Computed values

Within PET-OMAD-S (machine-learned potential), BeHg<sub>3</sub>S<sub>4</sub> (Amm2) is found to have a volume of 22.1 Å³/atom.
Within GGA-PBEsol, Si<sub>2</sub>CN<sub>4</sub> (Aea2) is found to have an electron effective mass of 1.01 m_e.
Mo<sub>3</sub>W<sub>2</sub>Nb<sub>4</sub> (P-3m1) was studied in SCAN+rVV10, where its density of states within about 0.2 eV of the Fermi level equals 0.543 states/eV per atom.
CuK<sub>4</sub>RbSb<sub>2</sub> (R-3m) was studied in AM05, where its hole mass (harmonic mean over directions) equals 0.867 m_e.
Within PET-OMat-S (machine-learned potential), CuNiCo<sub>4</sub> (P-6) is found to have a volume of 11.0 Å³/atom.
Within DD-r2SCANH, CBrN (Pmmn) (+1.6% isotropic strain within the (010) plane) is found to have a computed smallest direct gap of 8.787 eV.
zinc-blende gallium mononitride (F-43m) (uniaxial strain ε = -0.8% along [110]) was studied in GGA-PBEsol, where its volume equals 11.3 Å³/atom. In experiments on unstrained GaN (P63mc), the volume is 11.52 Å³/atom (diffraction).
Within GGA-PBEsol, In<sub>2</sub>Au<sub>4</sub>YCe (P4/mmm) (remark: doubtful) is found to have a magnetic moment of 0.08 μB/atom.
Within GGA-PBEsol, Ag<sub>2</sub>CoY<sub>3</sub> (P4/mmm) is found to have a volume of 21.2 Å³/atom.
Within GGA-PBEsol, yttrium trichloride (P6<sub>3</sub>/m) is found to have a computed smallest direct gap of 3.983 eV.
LaIrPb2 (Cmcm) was studied in PET-OMat-S (machine-learned potential), where its lowest optical phonon at the zone centre (negative if imaginary) equals -46.65 cm⁻¹.
silver tetracyanoborate (P-43m) (under 1.5 GPa) was studied in r²SCAN, where its volume equals 18.2 Å³/atom.
ordered Ga<sub>0.5</sub>Al<sub>0.5</sub>Sb (Cm) was studied in GGA-PBEsol, where its formation energy equals 0.03 eV/atom.
Within LDA, ordered Ta<sub>0.5</sub>Nb<sub>0.5</sub>S<sub>2</sub> (P2/m) is found to have a volume of 18.5 Å³/atom.
Within HSE06, InZnPt<sub>2</sub>Mg<sub>2</sub> (P-4m2) (under 8 GPa) is found to have a volume of 18.5 Å³/atom.
Within PET-OMat-S (machine-learned potential), Pt<sub>7</sub>Nb (Fm-3m) is found to have a longitudinal speed of sound in a polycrystal of 4.192 km/s, a transverse speed of sound in a polycrystal of 1.953 km/s and an elastic Debye temperature of 260.8 K.